Simulation summary

LaLuNb₂O₈ (C2, no. 5) | SevenNet-l3i5 (machine-learned potential) (remark: without LO-TO splitting) | highest Γ-point phonon frequency 774 cm-1
BaCaVO₄ (I4mm, no. 107) | PET-OMat-S (machine-learned potential) (remark: without LO-TO splitting) | highest Γ-point phonon frequency 602 cm-1
fluorite-type Al₂Cu (Fm-3m, no. 225) | DFT (PBEsol) (remark: without LO-TO splitting) | highest Γ-point phonon frequency 287 cm-1
Cd₂SeTe (P4/mmm, no. 123), at 1.5 GPa | DFT (PBEsol) | stiffness matrix element C13 41.35 GPa | stiffness matrix element C33 124.5 GPa | stiffness matrix element C44 21.44 GPa | ν_VRH 0.321 | longitudinal wave velocity of the polycrystalline aggregate 3.825 km s⁻¹ | aggregate shear-wave velocity V_S 1.964 km s⁻¹
Hg₂SeTe (C2/m, no. 12), on the lattice of Pb2SeTe | rev-vdW-DF2 | mean NN distance 2.760 Å | mean distance d_avg of the 5 nearest atoms from the Hg site 3.203 Å
plumbous bromide (PbBr₂) (Cmce, no. 64), +1% biaxial strain in the (001) plane | PBE0@PBE | calculated smallest direct gap 4.130 eV; vs lab value: unstrained PbBr2 (Pnma): band gap = 4.1 eV (8 K, two-photon excitation spectroscopy)
Sc4InN5 (C2/m) | DFT (PBEsol) | electron effective mass m* 0.41 m₀
Ag₄Cr₃AlO₈ (C2/m, no. 12) | r2SCAN meta-GGA | magnetization M 0.19 μB per atom
beta-hafnium chloronitride, +2.4% biaxial strain in the (0001) plane | r²SCAN+D3(BJ) | calculated VBM–CBM gap 2.50 eV; vs lab value: unstrained HfNCl (β, R-3m): band gap = 3.5 eV (indirect, approximate)
lead zirconate titanate 50/50 (Pb₂ZrTiO₆) (Pmm2, no. 25) | DFT (PBE) | formation energy per atom -2.41 eV/atom
zirconium(IV) telluride (ZrTe₂) (P-3m1, no. 164) | DFT-LDA | density of states within about 0.2 eV of the Fermi energy 0.324 states/eV per atom | ⟨v_F⟩ 5.361 10⁵ m/s
Sn₅Si₉ (R3m, no. 160), +1.2% uniaxial strain along [11-20] | PET-OMAD-S (machine-learned potential) | elastic strain energy 0.874 meV per atom | applied uniaxial stress (σ > 0 for tension) 0.954 GPa